Simulation summary

Ag₂Pt in P2/m, no. 10 / EAM (force field) / average volume per atom: 15.8 Å³ per atom
RhCaO₃ in Cmcm, no. 63 / DFT (r2SCAN) / average volume per atom: 11.1 Å³ per atom
FeB in I4₁/amd, no. 141 / DFT (PBEsol) / average volume per atom: 7.8 Å³ per atom [measured: FeB (Pnma): volume = 8.23 Å³/atom (300 K, diffraction)]
Cu₉NiPt₂ in P-3m1, no. 164 / DFT (r2SCAN) / average volume per atom: 12.1 Å³ per atom
ScIn₂LaO₆ in P1, no. 1 / DFT (PBEsol) / average volume per atom: 13.8 Å³ per atom
Ga₃NiIr₂Ti₃ in P-62m, no. 189 / DFT-LDA / average volume per atom: 14.0 Å³ per atom
Al3SbAs2 in Cmcm / DFT (PBEsol) / average volume per atom: 19.7 Å³ per atom
ZnFeHf₄ in P4/mmm, no. 123 / GAM (remark: doubtful: a missing or small moment may come from starting with too little spin, or none) / average volume per atom: 18.9 Å³ per atom
IrCa₂Sr in Cmcm, no. 63 / DFT (r2SCAN) / average volume per atom: 31.2 Å³ per atom
Ga₃Mn₃PtPd₂Ba₃ in Cm, no. 8 / DFT (PBEsol) / average volume per atom: 23.5 Å³ per atom
Ta₄Zn₃CaN₄O₈ in P-42m, no. 111 / DFT (r2SCAN) / average volume per atom: 11.6 Å³ per atom
Hf3TiS6Se2 in Cm / HSE06+D3 / average volume per atom: 22.7 Å³ per atom
Nb₄InC₂Bi in P-6m2, no. 187 / DFT (r2SCAN) / average volume per atom: 16.3 Å³ per atom
SnZnPSb in Cc, no. 9 / DFT (r2SCAN) / average volume per atom: 26.5 Å³ per atom
ZnHg2SeTe2 in C2 / hybrid DFT (HSE06) / average volume per atom: 30.4 Å³ per atom
AlY₄Se₂ in Cmcm, no. 63 / MACE-MPA-0 (machine-learned potential) / average volume per atom: 26.4 Å³ per atom
GaCo₂Nb₂Sb in I-42d, no. 122 / DFT (r2SCAN) / average volume per atom: 16.4 Å³ per atom
ordered Sc₄Se₂.₅S₀.₅ in Immm, no. 71 / DFT (PBEsol) / average volume per atom: 20.9 Å³ per atom
CrThS₃ in Pnma, no. 62 / SevenNet-0 (machine-learned potential) (remark: not the ground state) / average volume per atom: 20.8 Å³ per atom
ScSCl in Pmmn, no. 59 / rev-vdW-DF2 / average volume per atom: 22.9 Å³ per atom
Heusler-type Mn₃Si / DFT (PBEsol) (remark: doubtful) / average volume per atom: 10.8 Å³ per atom [measured: volume = 11.67 Å³/atom (diffraction)]
GaFe₈ in I4/mmm, no. 139 / r²SCAN+rVV10 / average volume per atom: 11.8 Å³ per atom
A15 AuNb₃ / MACE-MPA-0 (machine-learned potential) / average volume per atom: 17.8 Å³ per atom [measured: volume = 17.73 Å³/atom (diffraction)]
HfCuNS in R-3m, no. 166 / DFT (r2SCAN) / average volume per atom: 14.0 Å³ per atom
Cr₂AgScO₈ in I-4m2, no. 119 / PET-MAD-S 1.6 (machine-learned potential) / average volume per atom: 12.4 Å³ per atom
BiSc₄TeSe₂ in I-4m2, no. 119 / DFT (r2SCAN) / average volume per atom: 23.6 Å³ per atom
IrW₃ in Pm-3n, no. 223 / DFT (PBEsol) / average volume per atom: 15.4 Å³ per atom
NbSrNO₂ in I4cm, no. 108 / hybrid DFT (HSE06) / average volume per atom: 13.3 Å³ per atom
KCsH₂Br₄ in I422, no. 97 / SCAN / average volume per atom: 31.5 Å³ per atom
MoLi₂NaO₃F₃ in R3, no. 146 / hybrid DFT (HSE06) / average volume per atom: 11.3 Å³ per atom
Co2AgAl in P3m1 / DFT (PBEsol) / average volume per atom: 13.1 Å³ per atom
Rb₃Te₂Se in P3, no. 143 / DFT (PBEsol) / average volume per atom: 42.5 Å³ per atom